Simulation summary

When W2S3 in No. 11 is calculated with SOGGA11, the formation energy is -0.50 eV/atom.
We ran AM05 on LiBaBiI6 in P312 (remark: doubtful: it includes the strain energy of another functional's geometry) and found that its formation energy is -1.13 eV/atom.
We ran SG4 on BaAg2InSn in Imm2 (remark: doubtful: it includes the strain energy of another functional's geometry) and found that its formation energy is -0.35 eV/atom.
We ran LDA on Rh2In2Sn in No. 164 (remark: doubtful: it includes the strain energy of another functional's geometry) and found that its formation energy is -0.43 eV/atom.
When CoRuCuAl3 in I4/mmm is calculated with PBEsol, the formation energy is -0.52 eV/atom.
When Pd4AgO8 in C2/m is calculated with PBEsol, the formation energy is -0.36 eV/atom.
When AlGa4P2As3 in No. 8 is calculated with PET-OMAD-S+D3(BJ) (machine-learned potential), the formation energy is -0.33 eV/atom.
When RhBiS2 in No. 166 is calculated with optB86b-vdW (remark: doubtful: it includes the strain energy of another functional's geometry), the formation energy is -0.49 eV/atom.
We ran SevenNet-0 (machine-learned potential) on Ni4Cu3Al in No. 139 and found that its formation energy is -0.19 eV/atom.
Measurements on SnS (Pnma) find a formation enthalpy of -25 kcal/mol (298 K). We ran HSE06 on SnS in I4/m and found that its formation energy is -0.37 eV/atom.
We ran rev-vdW-DF2 on a two-dimensional (2D) nanosheet of Mo2S2SeTe in No. 8 (1 layer thick) and found that its formation energy is -0.67 eV/atom.
In experiments on TiCo2Sn (Fm-3m), the formation enthalpy is -0.398 eV/atom (powder, 298 K, high-temperature direct synthesis calorimetry). We ran LDA on TiCo2Sn in No. 123 (remark: doubtful: it includes the strain energy of another functional's geometry) and found that its formation energy is -0.27 eV/atom.
We ran r2SCAN on Rh2Sn in No. 62 and found that its formation energy is -0.37 eV/atom.
When CuCd2AlSe4 in No. 82 is calculated with MACE-MPA-0 (machine-learned potential), the formation energy is -0.63 eV/atom.
When CaZn11 in I41/amd is calculated with r2SCAN+D3(BJ) (remark: doubtful: it includes the strain energy of another functional's geometry), the formation energy is -0.20 eV/atom.
When Cs2TlAs in No. 38 is calculated with HSE06, the formation energy is -0.33 eV/atom.